Benchmark for H5IO6 (P21/c)

Volume: calculated: r2SCAN+rVV10 8.91 Å³/atom | experiment: 9.30 Å³/atom (diffraction)
Formation energy: calculated: r2SCAN+rVV10 -0.726 eV/atom | experiment: -762 kJ/mol, or -0.658 eV/atom (formation enthalpy, monoclinic)